InGaAlN3 (P3m1) / PBEsol / unit-cell edge length a: 3.266 Å / lattice constant c: 16.08 Å / density: 5.668 g/cm3 / mean nearest-neighbour distance: 1.947 Å / shortest center-to-vertex distance in the Ga coordination polyhedron: 1.923 Å / first-shell Ga bond distance (max.): 1.988 Å
hexagonal Sn2Cu3Ag3 (P-6m2), -1.2% uniaxial strain along [1-100] / r2SCAN / density of states N(E) averaged over approximately E_F ± 0.2 eV: 0.254 states/eV per atom / energy difference ΔE with respect to the unstrained lattice: 0.735 meV atom⁻¹ / uniaxial tensile stress (negative in compression): -1.062 GPa
Hf3Ti2N5 (R-3m) / PET-OMAD-S (machine-learned potential) / volume per atom: 10.6 Å³ per atom
CoBC (P-6m2) / PBE / unit-cell edge length a: 2.736 Å / lattice constant c: 3.587 Å / density: 5.838 g/cm3 / mean nearest-neighbour distance: 1.850 Å / shortest center-to-vertex distance in the Co coordination polyhedron: 2.390 Å / first-shell Co bond distance (max.): 2.390 Å
orthorhombic NiCoF4 (Cmmm) / PBE (remark: doubtful: the run may have ended in a false, metastable or unconverged electronic or spin state) / volume per atom: 11.7 Å³ per atom
vacancy-ordered double perovskite cesium hexachlorotellurate (Fm-3m) / HSE06@PBE / theoretical minimum direct band gap: 3.647 eV
tetragonal CrB (I41/amd) / revTPSS / formation energy from the elements: -0.57 eV/atom; vs experiment: CrB (Cmcm): formation enthalpy -75.3 kJ/mol, or -0.39 eV/atom (298.15 K)
cubic CdMg3S4 (Pm-3m) / PET-OMat-S (machine-learned potential) (remark: without LO-TO splitting) / ω_max(Γ): 282 cm^-1
hexagonal ZrTaN2 (P-6m2) / LAK (remark: doubtful) / average band velocity magnitude at E_F: 4.416 10⁵ m/s
trigonal InAlPBi (P3m1) / PBE+D3 / density of states N(E) averaged over approximately E_F ± 0.2 eV: 0.254 states/eV per atom / average band velocity magnitude at E_F: 3.573 10⁵ m/s
trigonal HfTe2 (hafnium(IV) telluride) (P-3m1) / PBE+D3(BJ) / mean nearest-neighbour distance: 2.870 Å / unit-cell edge length a: 3.883 Å / lattice constant c: 6.561 Å / average of the 3 shortest interatomic distances from the Te site: 2.870 Å; vs experiment: a = 3.951, c = 6.659 Å (CdI2 type)
trigonal TaCr3CN3 (P3m1) / SCAN (remark: doubtful: it includes the strain energy of another functional's geometry) / formation energy from the elements: -0.50 eV/atom
trigonal SnCdCu2O4 (P-3m1), at 1 GPa / PBE+D3(BJ) / relative volume change: -1.848 %
rhombohedral SnHfZn2O6 (R3), +1% biaxial strain in the (0001) plane / PBEsol / unit-cell edge length a: 5.331 Å / lattice constant c: 14.07 Å / density: 7.539 g/cm3 / mean nearest-neighbour distance: 2.003 Å / shortest center-to-vertex distance in the Sn coordination polyhedron: 2.063 Å / first-shell Sn bond distance (max.): 2.097 Å
LuTaO4 (I-4m2) / MACE-MPA-0 (machine-learned potential) / bulk elastic modulus: 170 GPa
trigonal SnHfS4 (P-3m1), +1.6% biaxial strain in the (0001) plane, other dimensions held / PBE+D3(BJ) / lowest zone-centre optic mode frequency (negative when imaginary): 23.37 cm^-1
BaEu2Zr2S7 (I4/mmm) / PBE+U / net magnetic moment μ: 1.17 Bohr magnetons per atom
hexagonal VNbN2 (P-6) / PBEsol / unit-cell edge length a: 4.908 Å / lattice constant c: 5.493 Å / density: 7.471 g/cm3 / mean nearest-neighbour distance: 2.109 Å / shortest center-to-vertex distance in the Nb coordination polyhedron: 2.153 Å / first-shell Nb bond distance (max.): 2.191 Å
wurtzite cadmium(II) sulfide (P63mc), +1% uniaxial strain along [11-20] / Stillinger-Weber (force field) / volume per atom: 25.0 Å³ per atom; vs experiment: unstrained CdS (P63mc): volume 25.12 Å³/atom (diffraction)
triclinic In2PO5 (P-1), -1.5% biaxial strain in the (001) plane, other dimensions held / MACE-MPA-0+D3(BJ) (machine-learned potential) / energy difference ΔE with respect to the unstrained lattice: 4.719 meV atom⁻¹ / half-trace of the in-plane stress tensor (compression negative): -4.070 GPa
monoclinic CrTiHf2N4 (P2/m), +3% biaxial strain in the (100) plane, other dimensions held / r2SCAN+rVV10 / density of states N(E) averaged over approximately E_F ± 0.2 eV: 0.499 states/eV per atom / near-E_F spin polarization: 21.29 % / maximum atom-resolved spin moment: 2.661 μB
trigonal ZnMgSe2 (P3m1) / PBEsol / lowest zone-centre optic mode frequency (negative when imaginary): 22.59 cm^-1 / mean high-frequency relative permittivity: 5.953 / isotropically averaged refractive index n(λ → ∞): 2.440
monoclinic FeMn3Sb4 (P2/m) / PBE / average of the 8 shortest interatomic distances from the Sb site: 2.919 Å
Y4Sb2Se3 (P-43m) / LAK (remark: doubtful: the gap is so narrow that the bands may be inverted) / electron effective mass m*: 0.14 m₀